Within r2SCAN+rVV10, tetragonal Pd2Cu2InSn (space group I4mm) ((110)-plane biaxial strain: +1.6%) is found to have a calculated band gap of 0.00 eV. rhombohedral LaCuO3 (space group R-3c) was studied in r²SCAN, where its lattice constant a equals 5.487 Å, its lattice constant c equals 13.18 Å, its density equals 7.263 g/cm³, its mean distance to the nearest neighbour equals 2.052 Å, its shortest distance from La to its first shell of neighbours equals 2.479 Å and its longest distance from La to its first shell of neighbours equals 2.721 Å. Measurements on it find a = 5.499, c = 13.217 Å (diffraction).